First-principles data

Q: What does HISS give for Pt$_{2}$Se$_{3}$Te (space group P3m1) (under uniaxial strain of +2% in the [1$\bar{1}$00] direction, other dimensions fixed)?
A: The calculated band gap is 0.00 eV.

Q: What does LDA give for triiron tetraselenide (space group Fd$\bar{3}$m) (under 5 GPa pressure) (remark: doubtful)?
A: The magnetic moment is 0.15 μB per atom.
Experiment gives Fe3Se4 (C2/m) at ambient pressure a saturation moment per atom of 0.09857 μB (experimental value quoted from Adachi 1961).

Task: estimate the PET-OMAD-S (machine-learned potential) result for KBC (space group P63/mmc).
Answer: volume 11.3 Å³ per atom

Task: estimate the HSE06 result for InGa$_{3}$As$_{4}$ (space group Pmm2) (under biaxial strain of -1% in the (010) plane).
Answer: calculated smallest direct gap 0.939 eV, energy relative to the unstrained cell 2.229 meV/atom and mean in-plane stress, positive in tension -1.490 GPa
Experimentally, In0.25Ga0.75As (alloy, F-43m) has a band gap of 1.18 eV (film, strained on GaAs, optical measurement).

Q: What does PET-OMat-S+D3(BJ) (machine-learned potential) give for Cu$_{2}$GeCl$_{6}$ (space group R$\bar{3}$)?
A: The bulk modulus is 20 GPa.

Q: What does r²SCAN give for Zr$_{3}$P$_{2}$O$_{3}$ (space group Cmcm)?
A: The formation energy is -2.30 eV per atom.

Task: estimate the rVV10 result for In$_{3}$GaTe$_{2}$SeS (space group Cm) (strained +4.5% in shear between [001] and [010]).
Answer: lowest optical phonon at the zone centre (negative if imaginary) 35.81 cm⁻¹

Q: What does GGA-PBEsol give for NaZnSb (space group F-43m)?
A: The longitudinal speed of sound in a polycrystal is 3.470 km/s, the transverse speed of sound in a polycrystal is 1.754 km/s and the elastic Debye temperature is 202.0 K.

Task: estimate the GGA-PBEsol result for low quartz (silicon dioxide).
Answer: lowest optical phonon at the zone centre (negative if imaginary) 121.4 cm⁻¹, mean lattice thermal conductivity at 300 K 5.223 W/(m K), lattice thermal conductivity across the c axis at 300 K 4.139 W/(m K), lattice thermal conductivity along the c axis at 300 K 7.392 W/(m K) and mean lattice thermal conductivity at 300 K with a single isotope of each element 5.234 W/(m K)
In experiments on SiO2 (P3221), the thermal conductivity is 7.69 W/(m K) (quartz, average over directions), the thermal conductivity is 7.44 W/(m K) (quartz, single crystal, in the basal plane, 255.4 K) and the thermal conductivity is 10.4 W/(m K) (α-quartz, single crystal, along c, 300 K).

Task: estimate the DD-RSH-CAM result for LiNiBr4 (space group I-4).
Answer: calculated band gap 2.86 eV

Q: What does HISS+SOC give for ZrCu$_{2}$Ga (space group Fm$\bar{3}$m)?
A: The volume is 14.8 Å³ per atom.

Task: estimate the HSE06 result for Y2FeZnC (space group P4/mmm) (+1.2% uniaxial strain along [110]).
Answer: density of states within about 0.2 eV of the Fermi level 0.319 states/eV per atom, energy relative to the unstrained cell 0.891 meV/atom and uniaxial stress, positive in tension 1.382 GPa

Q: What does GGA-PBEsol give for LaCuGa (space group C2/m)?
A: The bulk modulus is 65 GPa.

Q: What does GGA-PBEsol give for potassium metagallate (space group P$\bar{3}$m1)?
A: The calculated smallest direct gap is 3.557 eV.

Q: What does PET-OMat-S (machine-learned potential) give for SrCdC$_{2}$N$_{4}$ (space group R$\bar{3}$m) (superlattice period 2 + 2)?
A: The volume is 15.6 Å³ per atom.

Task: estimate the RPA@r²SCAN result for indium monosulfide (space group Fmm2).
Answer: formation energy -0.73 eV per atom
Experimentally, InS (Pnnm) has a formation enthalpy of -33 kcal/mol (298 K).

Task: estimate the GGA-PBEsol result for MgTiIrAl (space group F$\bar{4}$3m) (remark: doubtful).
Answer: static dielectric constant 38.5

Q: What does GGA-PBEsol give for PbSi$_{7}$C$_{8}$ (space group P$\bar{4}$m2) (remark: doubtful)?
A: The hole mass (harmonic mean over directions) is 0.803 m_e.

Q: What does HSEsol give for ZrMg2Ga (space group I4/mmm)?
A: The lowest optical phonon at the zone centre (negative if imaginary) is 113.8 cm⁻¹.

Task: estimate the MS2 result for LiRuGa$_{2}$ (space group Fm$\bar{3}$m).
Answer: density of states within about 0.2 eV of the Fermi level 0.422 states/eV per atom and mean Fermi velocity 7.057 10⁵ m/s

Task: estimate the r²SCAN result for lithium orthoniobate (space group I4/mmm) (under 3 GPa pressure) (remark: without LO-TO splitting).
Answer: highest zone-center phonon 704 cm⁻¹

Q: What does r²SCAN give for WRh$_{3}$ (space group I4/mmm) (under 5 GPa pressure) (remark: without LO-TO splitting)?
A: The highest zone-center phonon is 208 cm⁻¹.

Q: What does SevenNet-0 (machine-learned potential) give for Mg$_{2}$ScTi$_{3}$C$_{2}$Sn$_{2}$ (space group Fmmm)?
A: The bulk modulus is 134 GPa.

Q: What does r²SCAN give for Sc4NSe3 (space group Cmmm)?
A: The formation energy is -1.82 eV per atom.